Ba3CaSb2O9 (C2/c): theory against experiment

Volume
- calculated, DFT (r2SCAN): 15.55 Å³/atom
- lab: 15.42 Å³/atom (298 K, diffraction)